Computed values

Rb (rubidium) (space group Fddd) was studied in PBEsol (remark: without LO-TO splitting), where its maximum zone-center phonon frequency (no LO-TO splitting) equals 52 cm-1.
Within r2SCAN+SOC, A15 Ta$_3$Au (space group Pm$\bar{3}$n) (-0.5% (001) biaxial strain) is found to have an average DOS within approximately ±0.2 eV of the Fermi level of 1.287 states/eV per atom, an energy difference ΔE with respect to the unstrained lattice of 1.320 meV atom⁻¹ and an avg. in-plane stress (+ = tension) of -2.413 GPa.
Within HISS+SOC, BaCaIrAgN (space group Imma) (+0.5% (001) biaxial strain) is found to have an average DOS within approximately ±0.2 eV of the Fermi level of 0.396 states/eV per atom, an energy difference ΔE with respect to the unstrained lattice of 0.673 meV atom⁻¹ and an avg. in-plane stress (+ = tension) of 1.007 GPa.
Within WC, RbAgCdTe$_2$ (space group I$\bar{4}$m2) is found to have a direction-averaged hole mass m$_h$ (harmonic mean) of 0.973 m0.
Sc$_3$FeO (space group Pm$\bar{3}$m) (-0.5% (111) biaxial strain) was studied in r2SCAN, where its magnetic moment equals 0.23 μB per atom.
Y$_2$Si$_2$S$_7$ (space group C2/m) was studied in PBEsol, where its transverse wave speed c$_T$ in a polycrystalline solid equals 2.734 km/s and its Debye temperature from elastic constants equals 316.9 K.
Within vdW-DF2, FeGa (space group Cmcm) (remark: not the ground state) is found to have an average volume per atom of 14.4 Å3/atom. As measured, FeGa (R-3m) has a volume of 13.33 Å³/atom (diffraction).
Within r2SCAN, CaAl$_2$S$_4$ (calcium thioaluminate) (space group I422) is found to have a lowest zone-centre optic mode frequency (negative when imaginary) of 74.52 cm-1, an average lattice thermal conductivity at 300 K of 3.019 W/(m K), a lattice thermal conductivity perpendicular to the c axis at 300 K of 1.380 W/(m K), a c-axis lattice thermal conductivity at 300 K of 6.296 W/(m K) and a directionally averaged lattice thermal conductivity at 300 K without isotope scattering of 3.039 W/(m K).